Ca2 Cl2 O2 Zn1 (I4/mmm) by DFT-PBEsol → lowest optical phonon frequency at Γ (imaginary shown as negative) 99.99 cm^-1
Br5 Cl1 Rb6 (C2/m) by SevenNet-l3i5 (machine-learned potential) → shear modulus (VRH average) 6.68 GPa, modulus of elasticity (Hill average) 17.34 GPa, Poisson's ratio (Hill) 0.297, longitudinal acoustic velocity (polycrystalline average) 2.533 km/s, transverse wave speed cT in a polycrystalline solid 1.360 km/s, Debye temperature (elastic) 136.6 K
Cr3Fe9O16 (Pmm2) by PBE+U → mean atomic volume 11.4 A^3/atom
Cu1 Lu1 S3 Sr1 (Cmcm), under biaxial strain of +1.5% in the (001) plane by PET-OMAD-S (machine-learned potential) → mean atomic volume 20.8 A^3/atom; vs lab value: unstrained Cu1 Lu1 S3 Sr1 (Cmcm): volume 21.15 Å³/atom (298 K, diffraction)